DFT results

1. monoclinic BaBiO3 (space group #12): r2SCAN meta-GGA atomic volume 16.6 Å^3/atom; vs experiment: volume 16.35 Å³/atom (diffraction)
2. LaLuO3 (space group #156): GGA-PBEsol (remark: doubtful) average electron effective mass 0.95 m0
3. Rb2PtI6 (space group Fm-3m), -3% biaxial strain in the (001) plane: GGA-PBEsol elastic strain energy 4.312 meV atom⁻¹, ⟨σ_∥⟩ (tension positive) -0.566 GPa
4. Ni4In3Al3 (space group P2/m), -1.2% uniaxial strain along [100]: MACE-MPA-0 (machine-learned potential) atomic volume 15.9 Å^3/atom
5. Mg2O6ScTa (space group #25): GGA-PBE min. optical phonon freq. at Γ (imag. as negative) -189.1 cm⁻¹, mean electronic dielectric constant ε_∞ 3.689, directionally averaged long-wavelength refractive index 1.921
6. AgCu2Ni (space group #99): GGA-PBE (remark: doubtful) mean density of states in a window of roughly ±0.2 eV centred on E_F 0.519 states/eV per atom
7. GeHf2O8Sn (space group #71): GGA-PBEsol a 6.242 Å, unit-cell parameter b 6.656 Å, c 6.700 Å, density 8.070 g/cm^3, mean distance to the closest neighbouring atom 1.973 Å, shortest Hf–X distance (X in the first shell) 2.040 Å
8. SSeW, two-dimensional structure: GGA-PBEsol heat of formation -0.74 eV per atom
9. HfN5Zr4 (space group #87), -1.5% [001] uniaxial strain: GGA-PBEsol a 7.201 Å, c 4.469 Å, density 8.791 g/cm^3, mean distance to the closest neighbouring atom 2.235 Å, shortest N–X distance (X in the first shell) 2.235 Å, distance from N to its farthest first-shell neighbor 2.304 Å
10. GeN4Si2 (space group #6), -2% [001] uniaxial strain: HSE06@PBE calculated E_g (direct) 5.010 eV
11. Br4Si (space group #14), pressure: 1.5 GPa: r2SCAN+D3(BJ) a 9.622 Å, unit-cell parameter b 6.428 Å, c 9.701 Å, density 3.932 g/cm^3, mean distance to the closest neighbouring atom 2.187 Å, shortest Br–X distance (X in the first shell) 2.185 Å; vs experiment: Br4Si (P21/c): a = 10.285, b = 6.763, c = 10.377 Å (single crystal, 271 K, single-crystal X-ray diffraction, on the paper's own axes); Br4Si (phase not stated) at ambient pressure: density 3.292 g/cm³ (202 K)
12. Mg3Ti2O7 (space group Cmc21): PW91 calculated E_g (direct) 2.949 eV